Computed values

Calculations on Cs2LiScI6 [P-3m1] with r2SCAN+rVV10 yield a ΔH$_{f}$ of -1.61 eV/atom.
With r2SCANh, we obtain for Cu4SiAs2P6 [P-1] a computed band gap of 1.67 eV.
Calculations on BiAu$_{3}$I$_{4}$Br$_{2}$ [P$\bar{1}$] with r2SCAN+rVV10 yield a computed band gap of 0.98 eV.
With DFT-r2SCAN, we obtain for Ba$_{2}$LaTaO$_{6}$ [Fm$\bar{3}$m] a bulk modulus B$_{0}$ of 136 GPa.
With r2SCAN+rVV10, we obtain for ThP$_{2}$S$_{6}$ [P4$_{2}$/m] a magnetization M of 0.00 μB per atom.
Calculations on WIr$_{2}$B$_{3}$ [R32] with DFT-r2SCAN yield a computed band gap of 0.00 eV.
With r2SCAN+U, we obtain for NiFeAlO$_{4}$ [P4$_{1}$22] a maximum on-site magnetic moment of 4.01 μ_B, a spontaneous magnetization of 1.17 T and a min(E$_{non}$-FM) − E$_{FM}$ of 3 meV per magnetic atom. Measurements on NiFeAlO4 (spinel, Fd-3m) find a saturation magnetisation of 0.09 T.
Calculations on Na4HgF4 [I4/mmm] with r2SCAN+rVV10 yield a V/N of 14.5 Å³/atom.
With DFT-r2SCAN, we obtain for Li2CuCr2O8 [P-1] an oxidative decomposition voltage relative to lithium metal of 4.08 V, a reduction potential vs. Li of 3.68 V, a Li capacity of the first oxidation step of 87 mAh/g and a Li capacity of the first reduction step of 87 mAh/g.
Calculations on Fe$_{2}$O(PO$_{4}$) [C2/c] with r2SCAN+U yield a ρ of 4.11 g/cm^3 and a decomposition energy (negative if stable) of 2 meV/atom. Measurements on Fe2O(PO4) (Pnma) find a density of 4.18 g/cm³ (single crystal, direct density measurement).
Calculations on SrMn$_{2}$H$_{6}$ [Fd$\bar{3}$m] with DFT-r2SCAN yield a maximum on-site magnetic moment of 2.34 μ_B, a spontaneous magnetization of 0.81 T, a magnitude of the spin polarisation of the Fermi-level density of states of 16 % and a min(E$_{non}$-FM) − E$_{FM}$ of 90 meV per magnetic atom.
With DFT-r2SCAN, we obtain for potassium sulfate [P6$_{3}$mc] a ΔH$_{f}$ of -2.00 eV/atom. When K2SO4 (II, Pnma) is measured, the formation enthalpy is -342.66 kcal/mol (298 K).
With r2SCAN+U, we obtain for Rb$_{3}$Fe$_{5}$O$_{9}$ [P$\bar{3}$m1] a ΔH$_{f}$ of -1.67 eV/atom.
Calculations on zinc-blende cobalt(II) oxide with DFT-HSE06 yield a V/N of 11.8 Å³/atom. Experimentally, CoO (Fm-3m) has a volume of 9.65 Å³/atom (diffraction).
With DFT-PBE, we obtain for TaTe$_{5}$ [Cmcm] a computed band gap of 0.00 eV.
With DFT-PBE, we obtain for HfMo$_{5}$Si$_{4}$ [Amm2] a bulk modulus B$_{0}$ of 208 GPa.
With r2SCAN+rVV10, we obtain for ThSbTe [P4/nmm] a ρ of 8.94 g/cm^3, a decomposition energy (negative if stable) of -50 meV/atom, a cohesive energy E$_{c}$ of 5.14 eV/atom and an electronic density of states at the Fermi level N(E$_{F}$) of 0.41 per eV per atom.
Calculations on KH$_{2}$SCl [Pmma] with r2SCAN+rVV10 yield a ρ of 1.60 g/cm^3, a decomposition energy (negative if stable) of 39 meV/atom and a cohesive energy E$_{c}$ of 2.98 eV/atom.
With DFT-r2SCAN, we obtain for ThFeNi2Pt2 [Cm, no. 8] a ρ of 13.74 g/cm^3, a decomposition energy (negative if stable) of 183 meV/atom, a cohesive energy E$_{c}$ of 5.75 eV/atom and an electronic density of states at the Fermi level N(E$_{F}$) of 0.48 per eV per atom.
With DFT-r2SCAN, we obtain for CuCr2Se4 [P-3m1] a maximum on-site magnetic moment of 3.13 μ_B, a spontaneous magnetization of 0.43 T, a magnitude of the spin polarisation of the Fermi-level density of states of 82 % and a min(E$_{non}$-FM) − E$_{FM}$ of 35 meV per magnetic atom. Measurements on CuCr2Se4 (spinel, Fd-3m) find an ordered moment of 2.8079 μB (for Cr, 4.2 K, B site) and a saturation moment per atom of 0.706 μB (4 K).
With DFT-r2SCAN, we obtain for Sr3ZnTa2O9 [P-3m1] a V/N of 12.9 Å³/atom.
With DFT-r2SCAN, we obtain for triiron tetraselenide [C2/m] a computed band gap of 0.00 eV. When it is measured, the band gap is 0 eV (metallic, no gap).
Calculations on LiAlVO3 [C2/m] with DFT-r2SCAN yield a V/N of 8.5 Å³/atom.
With DFT-HSE06, we obtain for NiZrS2 [C2/m] a computed band gap of 0.34 eV.
Calculations on Y2SnI2 [P-3m1] (no spin) with DFT-r2SCAN yield a ΔH$_{f}$ of -1.32 eV/atom.
With DD-r2SCANH with spin-orbit coupling, we obtain for ordered PdSe$_{0.5}$S$_{1.5}$ [P1] a DD-r2SCANH minimum direct gap minus fundamental gap of 0.38 eV.
Calculations on KZn4BiAs2 [R-3m, no. 166] with DFT-r2SCAN yield a V/N of 24.1 Å³/atom.
Calculations on OsTeSe [Pmn2$_{1}$] with DFT-r2SCAN yield a ΔH$_{f}$ of -0.17 eV/atom.
With r2SCAN+rVV10, we obtain for Ag$_{2}$AuAsS$_{4}$ [Pmn2$_{1}$] a magnetization M of 0.00 μB per atom.
Calculations on Tl$_{2}$HgO$_{2}$ [C2/m] with DFT-HSE06 yield a computed band gap of 1.85 eV.
Calculations on Tl2ZnBr4 [P42/mcm] with DD-r2SCANH with spin-orbit coupling yield a computed band gap of 4.20 eV.
Calculations on MgB2C2 [Pmma] with DFT-r2SCAN yield a magnetization M of 0.00 μB per atom.